r2SCAN predicts that hexagonal Mo<sub>6</sub>Ga<sub>2</sub>NaN<sub>9</sub> (P-6) has a density of 6.75 g/cm³, a cohesive energy (E<sub>coh</sub>) of 5.14 eV/atom and a Fermi-level density of states of 0.104 per eV per atom.
r²SCAN+rVV10 gives rhombohedral Sn<sub>12</sub>HgSe<sub>24</sub> (R-3) a total magnetic moment per atom of 0.00 Bohr magnetons per atom.
r²SCANh predicts that tetragonal Sn<sub>8</sub>Zn<sub>16</sub>TiSi<sub>7</sub>P<sub>32</sub> (P-4) has a ΔH<sub>f</sub> of -0.35 eV/atom.
r2SCAN gives a (110) slab of tetragonal K2Se4SiZn (I-42m, No. 121) (remark: may be polar) a surface energy of 0.98 J m⁻².
r²SCAN+rVV10 predicts that triclinic In<sub>7</sub>GeCAs<sub>7</sub>S<sub>32</sub> (P1) has a volume per atom of 24.6 Å³ per atom.
r2SCAN predicts that rock-salt ScO has a shear modulus of 109 GPa and a Young modulus of 276 GPa.
r²SCAN+U predicts that triclinic Cr<sub>3</sub>Al<sub>4</sub>MnO<sub>12</sub> (P-1) has a maximum local magnetic moment of 3.30 μ_B, a saturation magnetisation μ_0M_s of 0.00 T and a magnetic energy difference ΔE = E<sub>other</sub> − E<sub>FM</sub> (lowest-energy other order) of -63 meV per magnetic atom.
r2SCAN predicts that ScAlHf3MoN6 (C2) has a ΔH<sub>f</sub> of -1.61 eV/atom.
r²SCAN+U predicts that KAg23Ni7InF48 (P-1) has a density of 6.04 g/cm³, an energy relative to competing phases of 26 meV atom⁻¹ and a Fermi-level density of states of 0.29 per eV per atom.
r2SCAN gives tetragonal SnAg<sub>3</sub>Ge<sub>4</sub>P<sub>6</sub> (I-42m) a ΔH<sub>f</sub> of -0.03 eV/atom.
r2SCAN gives orthorhombic Pd<sub>6</sub>SiAs (Pmc2<sub>1</sub>) a shear modulus of 29 GPa and a Young modulus of 83 GPa.
HSE06, of the electrons alone, at long wavelengths gives scheelite-type LaAsO<sub>4</sub> a n<sub>max</sub> − n<sub>min</sub> of 0.019 and a refr. index of 1.879.
r2SCAN predicts that orthorhombic SrLi<sub>2</sub>B<sub>13</sub> (Cmmm) has a volume per atom of 9.4 Å³ per atom.
r2SCAN gives Hf9Pd4Au (P4/mmm) a volume per atom of 19.4 Å³ per atom.
r2SCAN gives YBiSc2(BO3)4 (R-3) a bulk modulus B of 156 GPa.
Experiment gives VBO3 (R-3c) a saturation moment per atom of 0.362 μB (single crystal, static magnetisation). r²SCAN+U gives calcite-type VBO3 (R-3c) a maximum local magnetic moment of 1.61 μ_B, a saturation magnetisation μ_0M_s of 0.52 T and a magnetic energy difference ΔE = E<sub>other</sub> − E<sub>FM</sub> (lowest-energy other order) of 7 meV per magnetic atom.
r²SCAN+U predicts that tetragonal V<sub>2</sub>Cd<sub>2</sub>O<sub>7</sub> (I4<sub>1</sub>md) has a ΔH<sub>f</sub> of -2.02 eV/atom.
r²SCAN+U+rVV10 gives trigonal Ti<sub>2</sub>Ge<sub>2</sub>F<sub>15</sub> (P3) a calculated E<sub>g</sub> of 2.61 eV.
r2SCAN predicts that orthorhombic GaIn<sub>2</sub>As<sub>3</sub> (Imm2) has a density of 5.48 g/cm³, an energy relative to competing phases of 14 meV atom⁻¹ and a cohesive energy (E<sub>coh</sub>) of 3.11 eV/atom.
Measurements on Ta2MgO6 (P42/mnm) find a band gap of 4.28 eV (absorption edge in optical transmission). r2SCAN gives trigonal Ta<sub>2</sub>MgO<sub>6</sub> (P-31m) a calculated E<sub>g</sub> of 4.10 eV.
HSE06 gives orthorhombic Al<sub>5</sub>Be<sub>2</sub>Si<sub>2</sub>As<sub>9</sub> (C222) a total magnetic moment per atom of 0.00 Bohr magnetons per atom.
r²SCAN+U gives tetragonal V<sub>2</sub>Ba<sub>3</sub>O<sub>7</sub> (I4/mmm) a total magnetic moment per atom of 0.00 Bohr magnetons per atom.
r²SCAN+rVV10 gives Bi4Se2S (R-3m) a shear modulus of 19 GPa and a Young modulus of 48 GPa.
PBEsol predicts that monoclinic CdMgSrP<sub>2</sub> (010) (Cm) has a surface energy of 0.88 J m⁻².